We ran HSE12s on FePdAl2 intermetallic [P4/mmm] and found that its theoretical band gap is 0.00 eV. We ran AM05+SOC on CoPd2PtNi4 intermetallic [P4/mmm] and found that its theoretical band gap is 0.00 eV. When K2CdSi [Cmcm] is calculated with r²SCAN0, the theoretical band gap is 1.17 eV. When bismuth nickel oxide (BiNiO3) [R3c] (+2% uniaxial strain parallel to [0001]) is calculated with GAM, the theoretical band gap is 0.00 eV. Experimentally, unstrained BiNiO3 (triclinic distorted perovskite, P-1) has a band gap of 1.1 eV (powder, soft X-ray emission and absorption).